First-principles data

## MgPd$_{5}$P (P4/mmm), neutral magnesium on the phosphorus site, 28-atom supercell
DFT-r2SCAN results
mean outward shift of the defect site's first shell of neighbours: 0.088 Å
largest shift of a host atom: 0.089 Å

## NbHf$_{2}$VO$_{8}$ (C222)
MACE-MPA-0 (machine-learned potential) results
elastic Debye temperature: 345.5 K

## FeCr$_{2}$S$_{4}$ (iron chromium sulfide) (I4$_{1}$/amd)
DFT (LDA) results
density of states within about 0.4 eV of the Fermi level: 0.579 states/eV per atom
spin polarisation near the Fermi level: 74.11 %
largest spin moment on one atom: 2.844 μB
lab value: FeCr2S4 (Fd-3m): ordered moment = 4.2 μB (powder, for Fe, neutron diffraction)

## CuGaSTe (R3m), neutral copper on the gallium site, 28-atom supercell
DFT-PBEsol results
largest shift of a host atom: 0.112 Å

## V4GaS8 (F-43m), (001) surface, 9.7 Å film
DFT-r2SCAN results
largest spin moment on one atom: 1.562 μB

## AgCu$_{4}$Al$_{5}$ (C2/m), neutral copper vacancy (12-fold site), 30-site supercell, all Δμ = 0 relative to the elemental phases
DFT-PBEsol results
remark: doubtful: it includes the strain energy of another functional's geometry
formation energy: 0.9 eV

## SnSiC$_{2}$ (P$\bar{4}$m2), nitrogen replacing carbon, substitution level 1/16
DFT-PBE results
theoretical widest gap near the Fermi level: 0.837 eV
theoretical gap between filled and empty levels: 0.000 eV

## indium gallium aluminum nitride InGaAl2N4 (I-4), neutral Ga vacancy, 40-atom cell, chemical potentials of the pure elements
PBE+D3(BJ) results
remark: doubtful: it includes the strain energy of another functional's geometry
formation energy: 7.2 eV

## 4H hexagonal silver(0001) slab, 12.1 Å thick film
DFT-PBE results
surface energy: 0.7 J/m²
lab value: Ag (Fm-3m): mean surface energy = 1.14 J/m² (crystal-vapour)

## CaMg$_{2}$Sb$_{2}$, slab cut parallel to the (0001) plane, around 8 angstroms thick, outermost magnesium swapped out for lead
DFT-r2SCAN results
theoretical smallest direct gap: 0.196 eV

## InAl6P7 (Cm), neutral P vacancy (site 5 of 7), 42-atom cell
DFT (LDA) results
remark: doubtful
net spin moment of the cell: 0.250 μB
largest spin moment on one atom: 0.018 μB

## 1T-platinum diselenide, tin replacing platinum, +2.4% (0001) epitaxial strain, dopant fraction 1/9
DFT (LDA) results
density of states within about 0.4 eV of the Fermi level: 0.304 states/eV per atom

## TiTaW$_{2}$(0 1 0) slab (Cmm2), 4.5 Å thick film
DFT-r2SCAN results
work function: 4.7 eV

## LiOsO$_{3}$ (lithium osmate) (R$\bar{3}$c), (11$\bar{2}$0) surface, 5.1 Å thick film
DFT-PBEsol results
surface energy: 1.4 J/m²

## In3Se2S (Cm), sheet, 2 layers
HSE06@PBE results
electron affinity: 4.3 eV

## zinc-blende InP (F-43m), (110) surface, 12.5 Å film
HSE06@PBE results
electron affinity: 3.8 eV
lab value: electron affinity = 4.38 eV (single crystal, (110) face, photoelectric threshold minus gap)

## YGaO$_{3}$ (R$\bar{3}$c)
PW91 results
hole mass (harmonic mean over directions): 1.081 m_e

## LaNiBN (P4/nmm)
DFT-PBEsol results
lattice constant a: 3.705 Å
lattice constant c: 7.369 Å
density: 7.303 g/cm³
mean distance to the nearest neighbour: 1.880 Å
shortest distance between two atoms: 1.448 Å
lab value: a = 3.72 Å (tetragonal)

## In$_{3}$GaP$_{4}$ (Cm)
LAK results
theoretical widest gap near the Fermi level: 1.551 eV
theoretical gap between filled and empty levels: 1.551 eV
lab value: In0.75Ga0.25P (P63mc): band gap = 1.6 eV (nanostructure, 10 K, photoluminescence assigned to band-to-band emission)

## Y$_{2}$ScGaN$_{4}$ (R3m), tin replacing gallium, substitution level 1/4
DFT-PBE results
remark: doubtful: it includes the strain energy of another functional's geometry
substitution energy: 0.9 eV

## CuSi$_{2}$P$_{3}$ (P3m1), neutral copper vacancy, 24-site supercell, all Δμ = 0 relative to the elemental phases
PET-MAD-S 1.6 (machine-learned potential) results
formation energy: 1.0 eV

## GeSiO4 (Cmmm), (100) surface, 12.1 Å film
DFT-PBEsol results
mean distance to the nearest neighbour: 1.769 Å
distance between the film's outermost nuclei: 11.72 Å
shortest distance between two atoms: 1.685 Å

## Ti3MoCN (Imm2), (010)-oriented surface, 4.2 Å thick
DFT-PBEsol results
mean distance to the nearest neighbour: 2.031 Å
distance between the film's outermost nuclei: 2.567 Å
shortest distance between two atoms: 2.011 Å

## RuIrCu$_{6}$Al$_{8}$ (Cmmm)
DFT-PBE results
formation energy: -0.4 eV per atom

## CoPtGeSi (Pmc21), (010) surface, 18.1 Å film
optB88-vdW results
remark: doubtful: it includes the strain energy of another functional's geometry
surface energy: 1.9 J/m²

## Na2NiCl4 (Pbam)
PET-OMat-S (machine-learned potential) results
elastic Debye temperature: 272.7 K

## hexagonal lithium peroxide, nitrogen replacing oxygen, substitution level 1/16
revPBE+D3(BJ) results
remark: doubtful: it includes the strain energy of another functional's geometry
substitution energy: 3.0 eV

## NaH (Fm-3m), (110) surface, 6.8 Å film
DFT-PBE results
surface energy: 0.5 J/m²

## ZnAsS (Pnma), (010) surface, 5.5 Å film
SevenNet-0 (machine-learned potential) results
surface energy: 0.3 J/m²

## W$_{3}$MoS$_{2}$Se$_{6}$ (Pm), arsenic replacing selenium (site 5 of 6), substitution level 1/12
PBE+D3(BJ) results
remark: doubtful: the moment doesn't fit the electron count, so bands are partly filled on this k-mesh
net spin moment of the cell: 0.645 μB
largest spin moment on one atom: 0.076 μB

## SnSe$_{2}$ (tin diselenide) (I$\bar{4}$2d), (1 1 0) surface, 22.3 Å thick film
DFT-r2SCAN results
ionization potential: 6.3 eV

## YSc$_{2}$N$_{3}$ (P$\bar{3}$m1)
SevenNet-0 (machine-learned potential) results
bulk modulus: 190 GPa